Simulation summary

According to SevenNet-l3i5 (machine-learned potential), PdNiIn₂ (P2₁/m, No. 11) (remark: without LO-TO splitting) has a highest Γ-point phonon frequency of 189 cm-1.
According to r²SCAN, ZrCoP (F4̄3m, No. 216) has a direction-averaged hole mass m_h (harmonic mean) of 1.178 m_e, an arithmetic mean of the Voigt and Reuss shear moduli of 91.74 GPa, a VRH-averaged elastic modulus E of 235.0 GPa, an elastic stiffness constant C11 of 319.1 GPa and an elastic stiffness constant C12 of 108.8 GPa.
As measured, ZrCl4 (P2/c) has a volume of 27.82 Å³/atom (diffraction). At the vdW-DF-cx level, ZrCl₄ (zirconium chloride) (P2/c, No. 13) shows an average volume per atom of 27.2 Å^3/atom.
According to SCAN, MgNi₄S₆ (R3̄, No. 148) (uniaxially strained by -1.5% along [0001]) has a density of states N(E) averaged over approximately E_F ± 0.4 eV of 0.574 states/eV per atom.
According to r²SCAN, NbP (niobium monophosphide) (P6₃/mmc, No. 194) has a density of states N(E) averaged over approximately E_F ± 0.2 eV of 0.438 states/eV per atom, an arithmetic mean of the Voigt and Reuss shear moduli of 109.7 GPa, a VRH-averaged elastic modulus E of 276.0 GPa, an E − E(I41md) of 71.17 meV atom⁻¹, a Hill-averaged Poisson ratio of 0.258 and a longitudinal sound speed in the polycrystalline material of 7.216 km/s.
According to PBE, Li₂ZnSnSe₄ (I4̄, No. 82) (+2% biaxial strain parallel to (001)) has a direction-averaged hole mass m_h (harmonic mean) of 0.434 m_e, a ΔE vs. the undeformed cell of 1.952 meV atom⁻¹ and a ⟨σ_∥⟩ (tension positive) of 0.638 GPa.
Experimentally, CuInSe2 (I-42d) has a shear modulus of 21.81 GPa (polycrystal, 295 K, from pulse-echo speeds of sound). Experimentally, CuInSe2 (chalcopyrite, I-42d) has a Young's modulus of 68.8 GPa (ultrasound). According to PET-MAD-S 1.6 (machine-learned potential), CuInSe₂ (copper indium selenide) (P3m1, No. 156) has an arithmetic mean of the Voigt and Reuss shear moduli of 18.20 GPa, a VRH-averaged elastic modulus E of 49.16 GPa, an elastic stiffness constant C11 of 88.12 GPa, an elastic stiffness constant C12 of 47.84 GPa, an elastic stiffness constant C13 of 29.65 GPa and an elastic stiffness constant C33 of 103.9 GPa.
At the PBEsol level, SrSnHf₂O₆ (Pmm2, No. 25) shows an average volume per atom of 13.9 Å^3/atom.
According to PBEsol, SnSi₆C₇ (R3m, No. 160) (at 2 GPa) has an average electron effective mass of 0.41 m_e.
At the PBEsol level, Sc₃SnN (Pm3̄m, No. 221) shows an incompressibility of 118 GPa.
According to PBE, Ni21B6Pb2 (Fm-3m) has an E_f of -0.18 eV per atom.
At the Tersoff (force field) level, 3C-carborundum (F4̄3m, No. 216) (+3% biaxial strain in (001), no Poisson relaxation) shows a ΔE vs. the undeformed cell of 28.85 meV atom⁻¹ and a ⟨σ_∥⟩ (tension positive) of 13.99 GPa.